Simulation summary

Calculations on TiSnPb₂O₆ (space group P4/mmm, No. 123) (at 12 GPa) with DFT-PBEsol yield an a-axis length of 5.536 Å, a c-axis lattice parameter of 3.933 Å, a crystallographic density D_x of 9.325 g/cc, an average nearest-neighbor distance of 2.097 Å, a shortest Sn–neighbor distance in the first coordination shell of 1.967 Å and a longest center-to-vertex distance in the Sn coordination polyhedron of 2.007 Å.
Calculations on Zn₃Hg₃SeTe₅ (space group P3m1, No. 156) with MS2 (remark: doubtful: it includes the strain energy of another functional's geometry) yield a formation enthalpy of -0.26 eV per atom.
Calculations on Co₆TaGe₆ (space group P6/mmm, No. 191) with DFT-r2SCAN yield an electronic density of states near the Fermi level (within about 0.4 eV) of 0.585 states/eV per atom.
Calculations on TiHf2Si6 (space group C222) with DFT-PBEsol yield a volume per atom of 15.2 Å3/atom.
With DFT-PBEsol, we obtain for AlIn₂Sb₃ (space group Imm2, No. 44) a G_H of 23.34 GPa, an isotropic Young's modulus in the Voigt–Reuss–Hill (VRH) scheme of 59.92 GPa, a VRH Poisson's ratio of 0.283, a Vickers hardness (empirical model) of 3.525 GPa and a longitudinal wave velocity of the polycrystalline aggregate of 3.826 km/s.
Calculations on wurtzite AlSb (+1.2% biaxial strain in the (11-20) plane) with DFT-PBE yield an a-axis length of 4.426 Å, a c-axis lattice parameter of 7.320 Å, a crystallographic density D_x of 4.016 g/cc, an average nearest-neighbor distance of 2.704 Å, a shortest Al–neighbor distance in the first coordination shell of 2.704 Å and a longest center-to-vertex distance in the Al coordination polyhedron of 2.730 Å. In the lab, unstrained AlSb (zincblende, F-43m) shows a density of 4.22 g/cm³.
Calculations on ordered W₀.₅Mo₀.₅O₃ (space group Cmmm, No. 65) (at 5 GPa) with DFT-r2SCAN yield a longest center-to-vertex distance in the O coordination polyhedron of 1.895 Å and a change in cell volume of -2.590 %.
With DFT-PBEsol, we obtain for Al12As9SbP2 (space group Pm) (+2.4% biaxial strain in the (010) plane, other dimensions held) (remark: doubtful) an effective mass of electrons of 0.13 m0.
Calculations on AlGa₂ScO₆ (space group R3, No. 146) with revPBE yield a m_h* (harmonic average over directions) of 2.140 m0.
Calculations on thortveitite-type V₂Zn₂O₇ (-2.4% uniaxial strain along [100]) with DFT (LDA) (remark: doubtful) yield a m_h* (harmonic average over directions) of 2.814 m0.
Calculations on Zn₂PbSeTe₂ (space group Imm2, No. 44) with DFT-r2SCAN (remark: doubtful) yield an effective mass of electrons of 0.27 m0.
With PBE0@PBE, we obtain for Sr4Te3Se (space group Pm-3m) a theoretical band-gap energy of 3.20 eV.
Calculations on Cu₂Sc (space group I4/mmm, No. 139) with DFT-r2SCAN (remark: without LO-TO splitting) yield an ω_max(Γ) of 263 cm-1.
Calculations on Au2Sb (space group P4/nmm) with PW91 yield an electronic density of states near the Fermi level (within about 0.2 eV) of 0.442 states/eV per atom.
Calculations on GaMnY (space group P4/nmm, No. 129) with DFT (LDA) yield a theoretical band-gap energy of 0.00 eV.
Calculations on SrBa₂TeO₆ (space group R-3, No. 148) with DFT-PBEsol (remark: without LO-TO splitting) yield an ω_max(Γ) of 710 cm-1.
Calculations on Al3Mn (space group Pm-3m) with DFT (LDA) yield an electronic density of states near the Fermi level (within about 0.2 eV) of 0.582 states/eV per atom, a mean Fermi velocity ⟨v_F⟩ of 3.964 10⁵ m/s, a DOS spin polarization near E_F of -42.70 % and a largest on-site spin moment of 1.858 μ_B.
Calculations on a sheet of BiSb₃Se₆ with DFT-PBE yield an ionization potential (IP) of 5.58 eV.
Calculations on β-Si₃N₄ (+1.6% uniaxial strain along [0001]) with DFT-PBE yield an a-axis length of 7.639 Å, a c-axis lattice parameter of 2.972 Å, a crystallographic density D_x of 3.102 g/cc, an average nearest-neighbor distance of 1.744 Å, a shortest N–neighbor distance in the first coordination shell of 1.742 Å and a longest center-to-vertex distance in the N coordination polyhedron of 1.760 Å. In the lab, unstrained Si3N4 (β, P63/m) shows a = 7.595 Å and a density of 3190 kg/m³ (theoretical pore-free density).
With rVV10, we obtain for TiTaSe4 (space group P-3m1) an electronic density of states near the Fermi level (within about 0.2 eV) of 0.466 states/eV per atom.
With optB88-vdW, we obtain for TiWS₂Se₂ (space group Cm, No. 8) (remark: doubtful: it includes the strain energy of another functional's geometry) a formation enthalpy of -0.95 eV per atom.
With DFT-PBEsol, we obtain for cubic perovskite ZrBaO₃ (started as R3m) an energy difference ΔE with respect to the Pm-3m phase of 0.00 meV/atom.
With DFT (LDA), we obtain for BiAgO₂ (space group C2/m, No. 12) (+2.4% uniaxial strain along [001], other dimensions held) a strain energy per atom of 3.624 meV/atom and a uniaxial stress σ (positive in tension) of 2.714 GPa.
Calculations on MgCuPCl (space group Pmm2) (at 1.5 GPa) with PET-OMAD-S (machine-learned potential) yield a volume per atom of 20.2 Å3/atom.
Calculations on antiperovskite InSc₃B (space group Pm-3m, No. 221) (at 3 GPa) with AM05 yield a volume per atom of 19.3 Å3/atom. Experimentally, InSc3B (Pm-3m) at ambient pressure has a volume of 18.96 Å³/atom (diffraction).
With BLYP, we obtain for Sn₂Pb₃S₂Se₃ (space group R-3m, No. 166) (+3% biaxial strain in the (10-10) plane) (remark: doubtful: so small a gap may close between the k-points) a theoretical band-gap energy of 0.02 eV.
With DFT (LDA), we obtain for TaVCo4 (space group F-43m) an electronic density of states near the Fermi level (within about 0.2 eV) of 1.781 states/eV per atom and a largest on-site spin moment of 0.000 μ_B.
Calculations on TiMoN2 (space group P-6m2) with DFT-PBEsol (remark: doubtful: it includes the strain energy of another functional's geometry) yield an energy per atom referenced to the P63/mmc atomic arrangement of -5.446 meV/atom.
With DFT-PBEsol, we obtain for Ru₂GdGe₂ (space group I4/mmm, No. 139) (on the lattice of GdFe2Ge2) an average nearest-neighbor distance of 2.502 Å and an average Ru-site bond length (4 nearest neighbors) of 2.363 Å.
With r²SCAN+D3(BJ), we obtain for GaN₅O₁₄ (space group I-4, No. 82) (+3% biaxial strain in the (001) plane) a relative change in the (001) interplanar spacing of -2.376 %.
With DFT (LDA), we obtain for SnPbBa₂O₆ (space group P4/mmm, No. 123) (remark: doubtful) an electronic density of states near the Fermi level (within about 0.2 eV) of 0.074 states/eV per atom.
With DFT-PBEsol, we obtain for WC-type HfS (space group P-6m2) a volume per atom of 16.7 Å3/atom.